First-principles data

SnB2O3F2 (space group P31m, No. 157) | r2SCAN+rVV10 | calculated bandgap: 5.0 eV [measured: band gap 5.1 eV (powder, UV-vis reflectance)]
Fe2LiF6 (space group P2, No. 3) | r2SCAN+U | calculated bandgap: 1.0 eV
Mo3Li4O11 (space group C2, No. 5) | HSE06 | calculated bandgap: 5.5 eV
silver(I) bromide (space group P3m1, No. 156) | HSE06 | calculated bandgap: 2.0 eV [measured: AgBr (Fm-3m): band gap 2.5 eV (powder, UV-vis diffuse reflectance)]
osmium trioxide difluoride (space group Ima2, No. 46) | HSE06 | calculated bandgap: 3.6 eV
Ge3SbI5 (space group P3m1) | r2SCAN+rVV10 | calculated bandgap: 1.0 eV
Ba2MgB6O12 (space group R-3) | r2SCAN | calculated bandgap: 6.1 eV [measured: optical gap 6.97 eV (single crystal, UV transmission cut-off)]
CaHgO2 (space group R-3m) | HSEsol | calculated bandgap: 3.7 eV
Sn2RbCsI6 (space group Fm-3m, No. 225) | HSE06 | calculated bandgap: 0.5 eV [measured: Cs0.5Rb0.5SnI3 (alloy, Pnma): band gap 1.5 eV (film, photoluminescence peak)]
TaOIBr (space group C2/m, No. 12) | HSE06 | calculated bandgap: 1.9 eV
YCaNaF6 (space group P3, No. 143) | HSE06 | calculated bandgap: 10.0 eV
VTa4Sb4 (space group I4/m, No. 87) | r2SCAN | calculated bandgap: 0.0 eV
Hg3Tl2Ge2Te8 (space group C2, No. 5) | HSE06 | calculated bandgap: 1.2 eV
PbAg2BaS4 (space group I222, No. 23) | HSE06 | calculated bandgap: 0.8 eV
PbSb2O6-type strontium metaantimonate | HSE06 | calculated bandgap: 4.9 eV [measured: band gap 5.0 eV (powder, optical)]
PbHgSr2 (space group Fm-3m, No. 225) | HSE06 | calculated bandgap: 0.3 eV
Zn7In11Ge7P25 (space group P1) | HSE06 | calculated bandgap: 1.8 eV
CuAgTl2Te2 (space group P21/m, No. 11) | HSE06 | calculated bandgap: 0.7 eV
double perovskite InBa2SbO6 | HSE06 | calculated bandgap: 2.7 eV
AuAgS (space group Cmcm, No. 63) | HSE06 | calculated bandgap: 1.0 eV
LiBC3 (space group Cm, No. 8) | r2SCAN | calculated bandgap: 0.0 eV
RhLa2AsTe (space group P63/mmc, No. 194) | PBE | calculated bandgap: 0.0 eV
Zn4TeS3 (space group P-43m, No. 215) | r2SCAN+rVV10 | calculated bandgap: 1.7 eV
PtK2SbAs (space group Amm2, No. 38), no spin | r2SCAN | calculated bandgap: 0.3 eV
Ga2CuRh3 (space group P-3m1, No. 164) | r2SCAN | calculated bandgap: 0.0 eV
AuCs6SbTe (space group P-6, No. 174) | r2SCAN+rVV10 | calculated bandgap: 0.7 eV
LiGeP (space group R3m, No. 160) | rev-vdW-DF2 | calculated bandgap: 0.3 eV
MoVRbCl6 (space group P3m1, No. 156) | HSE06 | calculated bandgap: 2.7 eV
AgNaH2 (space group C2/c, No. 15) | r2SCAN | calculated bandgap: 1.3 eV
CsHgOF (space group C2/m) | HSE06 | calculated bandgap: 3.9 eV
VCrO3 (space group R3c, No. 161) | PBE | calculated bandgap: 0.0 eV
C2S (space group P63mc, No. 186) | r2SCAN | calculated bandgap: 3.9 eV